{"formula": "rock-salt AlSb", "sg": "#225", "case": "at a pressure of 0.5 GPa", "xc": "DFT (PBE)", "volume [A^3/atom]": 23.7, "experiment": "AlSb (F-43m) at ambient pressure: volume = 28.86 Å³/atom (diffraction)"}
{"formula": "MgIn2N2", "sg": "R-3m", "xc": "DFT (PBE)", "remark": "doubtful: the gap is so narrow that the bands may be crossed or inverted", "calculated E_g [eV]": 0.09}
{"formula": "fluorite-type NiSi2", "xc": "DFT (PBEsol)", "ΔE_f [eV/atom]": -0.44, "experiment": "formation enthalpy = -86.5 kJ/mol (298 K)"}
{"formula": "InGaSb2", "sg": "P3m1", "case": "-2% biaxial strain in the (0001) plane", "xc": "CHGNet 0.3.0 (machine-learned potential)", "volume [A^3/atom]": 32.6}
{"formula": "InGaSTe2", "case": "free-standing 2D crystal, constrained to the InSbSTe2 lattice", "xc": "PET-OMAD-S (machine-learned potential)", "remark": "without LO-TO splitting", "highest optical phonon frequency at Γ [cm⁻¹]": 210}
{"formula": "skutterudite KCo4Sb12", "xc": "DFT (PBE)", "maximum local spin moment [μ_B]": 0.000}
{"formula": "tetragonal Cr2Tl", "sg": "#139", "case": "+1% uniaxial deformation along [001]", "xc": "r2SCAN meta-GGA", "remark": "without LO-TO splitting", "highest optical phonon frequency at Γ [cm⁻¹]": 341}
{"formula": "monoclinic Sn3GeSi2N8", "sg": "#6", "xc": "revPBE+D3(BJ)", "remark": "doubtful", "direction-averaged hole mass m_h (harmonic mean) [m_e]": 1.958}
{"formula": "In4AlN3P2", "sg": "R3m", "xc": "DFT (PBE)", "cell parameter a [Å]": 3.708, "cell length c [Å]": 46.82, "calculated density [g cm⁻³]": 5.274, "average nearest-neighbor distance [Å]": 2.212}
{"formula": "Mg3Zn4S3Se4", "sg": "Imm2", "case": "-1.5% biaxial strain in the (001) plane", "xc": "vdW-DF-cx", "electron band mass [m_e]": 0.16}
{"formula": "InGaAl2O6", "sg": "Cm", "case": "+1.5% biaxial strain in the (010) plane, other dimensions held", "xc": "DFT (PBEsol)", "direction-averaged hole mass m_h (harmonic mean) [m_e]": 3.617, "E(ε) − E(0) [meV atom⁻¹]": 5.419, "average of the two in-plane principal stresses (tension taken as positive) [GPa]": 5.605}
{"formula": "monoclinic InGaNAs", "sg": "#8", "xc": "MACE-MPA-0+D3(BJ) (machine-learned potential)", "Voigt–Reuss–Hill shear modulus [GPa]": 18.97, "E_VRH [GPa]": 51.59, "Hill-averaged Poisson ratio": 0.359, "longitudinal wave velocity of the polycrystalline aggregate [km s⁻¹]": 3.902, "isotropic aggregate V_S [km s⁻¹]": 1.827, "θ_D from the mean sound velocity [K]": 225.7}
{"formula": "Au2ScGaS4", "sg": "P-3m1", "xc": "SevenNet-0 (machine-learned potential)", "volume [A^3/atom]": 22.5}
{"formula": "Na3PS4", "sg": "I-43m", "case": "+1.5% uniaxial strain along [111]", "xc": "HSE06@PBE", "calculated direct gap E_g,dir [eV]": 3.314, "experiment": "unstrained Na3PS4 (P-421c): band gap = 4.05 eV (powder, UV-vis diffuse reflectance)"}
{"formula": "fluorite-type CoSi2", "xc": "DFT (PBE)", "electronic density of states near the Fermi level (within about 0.2 eV) [states/eV per atom]": 0.354, "average Fermi velocity [10⁵ m/s]": 7.291}
{"formula": "cubic Zn4SeS3", "sg": "#215", "xc": "Stillinger-Weber (force field)", "compression modulus [GPa]": 80}